{"formula": "Ba3LaO4", "sg": "No. 12", "case": "-3% biaxial strain in the (001) plane", "xc": "HISS", "calculated electronic band gap [eV]": 0.00}
{"formula": "PtNi5", "sg": "Cmmm", "case": "on the lattice of CoNi5", "xc": "HSEsol", "calculated electronic band gap [eV]": 0.00}
{"formula": "Sc4Au3In", "sg": "No. 166", "case": "at 3 GPa", "xc": "HISS", "lowest zone-centre optic mode frequency (negative when imaginary) [cm-1]": 19.31}
{"formula": "Mg3Zn4S5Se2", "sg": "No. 160", "xc": "SevenNet-0+D3(BJ) (machine-learned potential)", "formation energy from the elements [eV/atom]": -1.04}
{"formula": "ZrTiPt2Si2", "sg": "No. 115", "xc": "r2SCAN+D3(BJ)", "remark": "without LO-TO splitting", "maximum zone-center phonon frequency (no LO-TO splitting) [cm-1]": 362}
{"formula": "CsSrAs", "sg": "No. 129", "xc": "LMBJ", "harmonic average of the effective mass of holes over crystal directions [m₀]": 1.265}
{"formula": "InAlPSb", "sg": "No. 25", "case": "-2% biaxial strain in the (001) plane", "xc": "SevenNet-l3i5+D3(BJ) (machine-learned potential)", "mean atomic volume [Å3/atom]": 26.6}
{"formula": "PtGe2", "sg": "No. 225", "xc": "r2SCAN", "mean atomic volume [Å3/atom]": 18.1, "expt.": "PtGe2 (Pnnm): volume = 17.39 Å³/atom (diffraction)"}
{"formula": "Ba2Au3Si", "sg": "Pmm2", "xc": "BEEF-vdW", "formation energy from the elements [eV/atom]": -0.67}
{"formula": "Sn2Ge3Si3", "sg": "No. 160", "xc": "vdW-DF3-opt1", "mean density of states in a window of roughly ±0.2 eV centred on EF [states/eV per atom]": 0.043}
{"formula": "ZnSiO3", "sg": "No. 221", "xc": "HSE06", "mean atomic volume [Å3/atom]": 8.5, "expt.": "ZnSiO3 (C2/c): volume = 11.05 Å³/atom (diffraction)"}
{"formula": "LaZn2P2", "sg": "No. 139", "case": "on the lattice of LaCu2P2", "xc": "PBEsol", "mean density of states in a window of roughly ±0.2 eV centred on EF [states/eV per atom]": 0.354, "unscreened plasma energy averaged over polarisation directions [eV]": 5.523, "intraband plasma frequency ωp (E ∥ ab) [eV]": 4.400, "ħω_p,c [eV]": 7.266, "direction-averaged ρλ [10⁻¹⁶ Ω m²]": 12.51, "product of resistivity and electron mean free path in the ab plane [10⁻¹⁶ Ω m²]": 18.85}
{"formula": "TeSbI", "sg": "No. 156", "xc": "vdW-DF3-opt1", "mean atomic volume [Å3/atom]": 35.4, "expt.": "TeSbI (C2/m): volume = 34.63 Å³/atom (diffraction)"}
{"formula": "V5Mo", "sg": "No. 65", "xc": "PET-OMat-S (machine-learned potential)", "lowest zone-centre optic mode frequency (negative when imaginary) [cm-1]": 145.1}
{"formula": "K3H3BrCl2I3", "sg": "P1", "xc": "PBEsol", "remark": "doubtful", "harmonic average of the effective mass of holes over crystal directions [m₀]": 1.415}
{"formula": "Sr2BiTaO6", "sg": "No. 148", "xc": "SevenNet-0 (machine-learned potential)", "bulk modulus B [GPa]": 128}
{"formula": "LaInSe2", "sg": "Pmn21", "xc": "HSE06", "bulk modulus B [GPa]": 52}
{"formula": "cubic BaF2", "case": "-2% biaxial strain in the (001) plane", "xc": "PBE0", "calculated lowest direct bandgap [eV]": 9.828, "expt.": "unstrained BaF2 (Fm-3m): smallest direct gap = 11.0 eV (far-UV reflectance)"}
{"formula": "PtPdAgSi", "sg": "No. 99", "xc": "r2SCAN", "phonon resistivity ρph perpendicular to c at T = 300 K [μΩ-cm]": 8.443, "phonon contribution to the c-axis resistivity at 300 K [μΩ-cm]": 8.024, "λ": 0.272, "conduction-electron mean free path at 300 K [nm]": 17.39}
{"formula": "NaGaSe2O8", "sg": "No. 12", "case": "on the lattice of AgGaSe2O8", "xc": "HSE12s", "calculated lowest direct bandgap [eV]": 5.809}
{"formula": "PdAuIn2", "sg": "No. 164", "case": "+3% biaxial strain in the (0001) plane", "xc": "PBEsol", "mean atomic volume [Å3/atom]": 21.7}
{"formula": "InAl2As2P", "sg": "No. 6", "xc": "PBEsol+D3", "mean atomic volume [Å3/atom]": 23.3}
{"formula": "WSeCl4", "sg": "No. 2", "xc": "rVV10", "mean atomic volume [Å3/atom]": 26.3}
{"formula": "CuMg2AlS4", "sg": "No. 82", "xc": "HSE06", "calculated lowest direct bandgap [eV]": 3.470}
{"formula": "MgB2GeO6", "sg": "No. 148", "case": "+3% biaxial strain in the (11-20) plane", "xc": "HSE06", "calculated electronic band gap [eV]": 6.25}
{"formula": "NbIn2", "sg": "P4/mmm", "xc": "rVV10", "mean density of states in a window of roughly ±0.2 eV centred on EF [states/eV per atom]": 0.421, "avg. Fermi velocity vF [10⁵ m/s]": 5.450}
{"formula": "NiPt5Cu4Ga2", "sg": "C2/m", "case": "at 12 GPa", "xc": "r2SCAN", "mean atomic volume [Å3/atom]": 12.7}
{"formula": "LuCuGe", "sg": "No. 194", "xc": "PET-OMAD-S (machine-learned potential)", "remark": "without LO-TO splitting", "maximum zone-center phonon frequency (no LO-TO splitting) [cm-1]": 238}
{"formula": "KNa2P", "sg": "No. 71", "xc": "r2SCAN", "cell length a [Å]": 5.073, "cell length b [Å]": 5.074, "unit cell dimension c [Å]": 7.175, "calculated density [g cm⁻³]": 2.087, "average nearest-neighbor distance ⟨dNN⟩ [Å]": 3.107, "mean P–neighbor distance (8 nearest neighbors) [Å]": 3.107}
{"formula": "Li2MgSiSe3S", "sg": "No. 1", "case": "on the lattice of Li2MgGeSe3S", "xc": "r2SCAN", "static dielectric constant κ": 7.0}
{"formula": "Sr2Sc2Si2PN5", "sg": "No. 1", "xc": "PBEsol", "GH [GPa]": 52.57, "VRH Young's modulus [GPa]": 134.6, "Hill-averaged Poisson ratio": 0.280, "longitudinal wave speed cL in a polycrystal [km/s]": 6.647, "polycrystalline shear wave velocity [km/s]": 3.676}
{"formula": "Hf2Au3Li", "sg": "No. 99", "xc": "r2SCAN", "(ρλ)_c [10⁻¹⁶ Ω m²]": 43.81}